With GGA-PBE, we obtain for Na12Au2CuAgO8 (space group Amm2) (-3% biaxial strain in the (001) plane) an electron effective mass m* of 1.08 m_0. With PET-OMAD-S (machine-learned potential), we obtain for Cd2STe (space group P3m1) (-0.75% biaxial strain in the (0001) plane) a mean atomic volume of 29.0 A^3/atom. With WC, we obtain for cubic GeTe a computed smallest valence-to-conduction band gap at the same k-point of 0.250 eV. With GGA-PBEsol, we obtain for MnSe (space group R-3m) (on the lattice of MnS) a mean nearest-neighbor separation of 2.517 angstrom and a mean bond length between the Se site and its 6 nearest neighbours of 2.517 angstrom. Calculations on cubic K$_2$SnBr$_6$ (space group #225) (+1.6% biaxial strain in (001), no Poisson relaxation) with r²SCAN (remark: doubtful) yield a hole effective mass (harmonic mean over directions) of 1.192 m_0. With GGA-PBEsol, we obtain for rhombohedral SrSi$_2$ (space group #166) an enthalpy of formation of -0.39 eV/atom. Measurements on SrSi2 (I41/amd) find a formation enthalpy of -120.9 kJ/mol (298 K, Knudsen effusion mass spectrometry and weight loss). Calculations on LaY5Al2O12 (space group Cm) (+2.25% shear strain between [001] and [010]) with r²SCAN yield a strain energy of 1.257 meV per atom and a shearing stress (τ) of 1.312 GPa. Calculations on Sn4Si3C (space group Pm) with DFT-LDA yield an enthalpy of formation of 0.25 eV/atom. With DFT-LDA, we obtain for MgZnO2 (space group P3m1) (+3% biaxial strain in the (0001) plane, other dimensions held) a computed band gap of 1.70 eV. When Mg0.5Zn0.5O (alloy) is measured, the band gap is 4.5 eV (film, metastable solid solution). With GGA-PBE, we obtain for Pt2Si (space group I4/mmm) (+1% uniaxial strain along [001]) a mean lateral strain ε$_{lat}$ of -0.296 %. With PET-OMat-S (machine-learned potential), we obtain for tetragonal NaSnSb (space group #129) a mean atomic volume of 34.3 A^3/atom. With rVV10, we obtain for trigonal NbWTa$_2$S$_3$Te$_3$Se$_2$ (space group #156) (-1% (0001) biaxial strain) a D(E) averaged from about 0.4 eV below to about 0.4 eV above E$_F$ of 0.650 states/eV per atom, a strain energy of 2.644 meV per atom and an average in-plane stress (tensile positive) of -1.764 GPa. With HSE06@PBE, we obtain for SrBi2O6 (space group P-31m) a computed smallest valence-to-conduction band gap at the same k-point of 2.942 eV. Calculations on orthorhombic LiScF$_4$ (space group #65) (at 1 GPa) with PET-OMat-S (machine-learned potential) yield a mean atomic volume of 11.9 A^3/atom. With GGA-PBE, we obtain for trigonal BaSrCaMgSi$_2$O$_8$ (space group #156) (+1.5% uniaxial deformation along [0001]) an electron effective mass m* of 0.41 m_0. Calculations on monoclinic Mn$_2$PBr (space group #8) (+1% uniaxial deformation along [100]) with r²SCAN yield a D(E) averaged from about 0.4 eV below to about 0.4 eV above E$_F$ of 0.204 states/eV per atom and a largest local spin magnetic moment μ$_{spin}$ of 3.976 Bohr magnetons. Calculations on monoclinic InVSe$_4$ (space group #14) (-0.5% uniaxial deformation along [010]) with GGA-PBEsol yield an a of 6.274 angstrom, a b-axis lattice constant of 6.313 angstrom, a unit-cell parameter c of 6.369 angstrom, a calculated density of 6.344 g/cm3, a mean nearest-neighbor separation of 2.506 angstrom and a shortest Se–X distance (X in the first shell) of 2.441 angstrom. Calculations on tetragonal NbOCl$_3$ (space group #136) (at 4.5 GPa) with r²SCAN+D3(BJ) yield a relative volume variation of -13.53 %. Calculations on trigonal ScInAlN$_3$ (space group #156) (+1.5% uniaxial deformation along [11$\bar{2}$0]) with HSE yield a computed band gap of 2.44 eV. With r²SCAN, we obtain for orthorhombic ZrTa$_3$Si$_4$ (space group #47) (in the NbTa$_3$Si$_4$ lattice) a mean nearest-neighbor separation of 2.582 angstrom and a mean bond length between the Zr site and its 12 nearest neighbours of 2.841 angstrom. Calculations on Mg2Cd2SSeTe2 (space group Pmm2) with GGA-PBEsol yield a hole effective mass (harmonic mean over directions) of 0.295 m_0. Calculations on rock-salt ZrN (space group #225) with GGA-PBE yield an elastic stiffness constant C$_{44}$ of 116.8 GPa, a ν (Hill average) of 0.252, a polycrystalline longitudinal elastic wave velocity v$_l$ of 7.891 km/s, a transverse sound velocity v$_t$ of the polycrystalline aggregate of 4.543 km/s and an elastic Debye temperature θ$_D$ of 653.6 K. As measured, it has a C44 of 138 GPa (295 K, neutron scattering), a Poisson's ratio of 0.25 and a Debye temperature of 515 K (B1, calorimetric, computed per mole of metal atoms only, low-temperature specific heat). Calculations on trigonal LiPOS (space group #156) with GGA-PBEsol yield a calculated density of 2.815 g/cm3, a mean nearest-neighbor separation of 2.230 angstrom, an a of 3.204 angstrom, a unit-cell parameter c of 5.704 angstrom and a mean bond length between the P site and its 7 nearest neighbours of 2.275 angstrom. With GGA-PBE, we obtain for monoclinic Hf$_3$ZrTa$_2$N$_6$ (space group #5) (ε = +2.4% along [001], all other strain components zero) a computed band gap of 0.00 eV.